compound  space group  system  functional  remark  result  experimental value
Al4P3As  R3m  -  PBE  -  bulk modulus 79 GPa  -
monoclinic ordered In0.2Al0.8Sb  Cm, No. 8  neutral aluminum vacancy (site 1 of 4), 30-atom cell  PBE+D3(BJ)  -  calculated gap between filled and empty levels 0.000 eV  -
trigonal Ga2AlP3  P3m1, No. 156  neutral aluminum on the gallium site (site 3 of 4), 48-atom cell, from the pure elements  SevenNet-l3i5+D3(BJ) (machine-learned potential)  -  defect formation energy -0.39 eV  -
trigonal In2AlNSb2(11-20) slab  P3m1, No. 156  6.2 Å film  PBEsol  -  electron affinity 4.64 eV  -
Sn3N4  P31c  neutral Sn vacancy (site 2 of 2), 28-atom cell  PBE  doubtful: the moment doesn't fit the electron count, so bands are partly filled on this k-mesh  net spin moment of the cell 2.51 μB; largest spin moment on one atom 0.502 μB  -
orthorhombic bismuth selenoiodide (BiSeI)  Pnma, No. 62  (0 1 0) surface plane, 4.2 Å film  r2SCAN  -  surface energy 0.19 J/m2  -
orthorhombic TaW2Mo  Cmm2, No. 35  -  PET-OMAD-S (machine-learned potential)  -  energy of formation -0.04 eV/atom  -
tetragonal cadmium aluminum selenide (CdAl2Se4)  I4_1/amd, No. 141  substitutional zinc on the cadmium site, 1 in 4  PBE  -  calculated widest gap near the Fermi level 1.478 eV; calculated gap between filled and empty levels 1.478 eV  undoped CdAl2Se4 (I-4): band gap = 3.08 eV (13 K, optical energy gap)
alpha-germanium monosulfide  -  -  HSE06@PBE  -  calculated band gap 1.62 eV  band gap = 1.65 eV (orthorhombic, direct)
triclinic ordered AlAs0.5Sb0.5  P1, No. 1  -  B3LYP  -  calculated widest gap near the Fermi level 1.686 eV; calculated gap between filled and empty levels 1.686 eV  -
cubic perovskite KMnF3  Pm-3m  Sr substituting for K, 1 in 8  PBEsol+U  doubtful  net spin moment of the cell 0.317 μB; largest spin moment on one atom 4.673 μB  -
orthorhombic Hf5ZrNi3Pt3Ge6  Pmm2, No. 25  -  PBEsol  -  mean distance from Hf to its 4 nearest neighbours 2.591 Å  -